crystal & symmetry & system & method & remark & result & experimental value \\
\hline
HfPdSi & Pnma & at 15 GPa & PET-MAD-S 1.6+D3(BJ) (machine-learned potential) & - & volume per atom 15 Å3/atom & HfPdSi (Pnma) at ambient pressure: volume = 16.05 Å³/atom (diffraction) \\
Cd6S3Se2Te & P3m1 & under biaxial strain of +1.5% in the (0001) plane & DFT-PBE & - & energy difference ΔE with respect to the unstrained lattice 2.806 meV atom⁻¹; ⟨σ∥⟩ (tension positive) 1.121 GPa & - \\
SnCl4 & P2/c & - & GLLB-SC & - & electron effective mass m* 0.93 m0 & - \\
YAl3N4 (yttrium aluminum nitride) & Cm & at the lattice parameters of InAl3N4 & DFT-PBEsol & without LO-TO splitting & highest optical phonon frequency at Γ 756 cm-1 & - \\
barium indium tantalate & P4/mmm & - & DFT-PBE & doubtful & electron effective mass m* 0.44 m0 & - \\
Ti3AlC & Pm-3m & - & DFT-PBEsol & - & volume per atom 14 Å3/atom & - \\
WMo2TaTe8 (tungsten molybdenum tantalum telluride) & Pm & at the lattice parameters of WMo2VTe8 & rSCAN & - & DOS near EF (about ±0.4 eV) 0.286 states/eV per atom & - \\
RuNiSi4 & R-3m & - & DFT-PBEsol & - & density 5.423 g/cm3; mean nearest-neighbour distance 2.371 Å; a-axis lattice constant 3.827 Å; lattice parameter c 39.42 Å; avg. NN distance at the Ru site (8 neighbors) 2.434 Å & - \\